Calculated properties

Al2RuSi [Pmma] was studied in r2SCAN meta-GGA, where its net moment equals 0.00 μB/atom.
Within r²SCAN+rVV10, Y2C3Sb [C2/m] (treated as non-magnetic) is found to have a volume of 18.1 Å³/atom.
In3SbS4 [P2_1/m] was studied in r²SCAN+rVV10, where its theoretical least direct gap equals 1.19 eV.
Within r2SCAN meta-GGA, NiTi2NbN5 [Cm] is found to have an energy of formation of -1.10 eV/atom.
Mn2Mg3N4 [C2/c] was studied in r2SCAN meta-GGA, where its density equals 4.07 g/cm³, its energy above competing phases equals 192 meV/atom and its cohesive energy equals 4.06 eV/atom.
SrBeO2 [P3121] was studied in r2SCAN meta-GGA, where its net moment equals 0.00 μB/atom.
Ga3MoZr [Cm] was studied in r2SCAN meta-GGA, where its volume equals 16.9 Å³/atom.
InNi2Sb3 [P2_1] was studied in r²SCAN+rVV10, where its volume equals 20.5 Å³/atom.
Within HSE06 hybrid DFT, K2AgO4N [Pca2_1] is found to have a theoretical band gap of 2.16 eV.
Within GGA-PBEsol, RbLuGeTeO7 [Ima2] is found to have a bulk modulus of 148 GPa.
Within r²SCAN+rVV10, a (110) slab of SnCs4Te4 [P-43m] is found to have a surface energy of 0.16 J/m2.
The (11-22) surface of Mn2Co3NiSi3 [P63/mcm] was studied in r2SCAN meta-GGA, where its surface energy equals 1.62 J/m2.
Within r²SCAN+rVV10, Sn5CdSb2 [I-42m] is found to have a theoretical band gap of 0.00 eV.
A (110) slab of Nb3TiN4 [Pm-3m] was studied in r2SCAN meta-GGA (remark: perhaps lowered by a distortion), where its surface energy equals 1.84 J/m2.
Measurements on NiSi (Pnma) find a volume of 12.10 Å³/atom (diffraction). Within r2SCAN meta-GGA, MnP-type nickel monosilicide is found to have a volume of 11.9 Å³/atom.
FePd3GaAl3 [R3m] was studied in r2SCAN meta-GGA, where its largest atomic moment equals 2.13 μB, its magnetisation equals 0.00 T, its size of the spin polarisation at Fermi level equals 0.00 % and its lead of parallel spins over the best other order equals -45 meV per magnetic atom.
Experimentally, SiO2 (P6222) has a volume of 13.23 Å³/atom (diffraction). silicon(IV) oxide (SiO2) [P6_222] was studied in r2SCAN meta-GGA, where its volume equals 13.7 Å³/atom.
Ta2MgN4 [P4_12_12] was studied in r2SCAN meta-GGA, where its net moment equals 0.00 μB/atom.
As measured, BaB2O4 (R3c) has a shear modulus of 11 GPa (β) and a Young's modulus of 30 GPa (β). β-BBO (barium metaborate) was studied in r2SCAN meta-GGA, where its shear modulus equals 12 GPa and its Young's modulus equals 33 GPa.
A (210) slab of InPd [P2_13] was studied in GGA-PBEsol, where its surface energy equals 1.27 J/m2.
TiAl2S4 [P3m1] was studied in r²SCAN+rVV10, where its density equals 2.97 g/cm³, its energy above competing phases equals 66 meV/atom, its cohesive energy equals 4.85 eV/atom and its states at Fermi level equals 0.20 per eV per atom.
Within r2SCAN meta-GGA, Al2Co5Ca3Si5 [Pmm2] is found to have an energy of formation of -0.45 eV/atom.
NiY3O6 [Cmc2_1] was studied in r²SCAN+U, where its net moment equals 0.30 μB/atom.
AlFe3Mn8Li4O16 [Pmmm] was studied in r²SCAN+U, where its density equals 4.84 g/cm³, its energy above competing phases equals 40 meV/atom and its states at Fermi level equals 0.13 per eV per atom.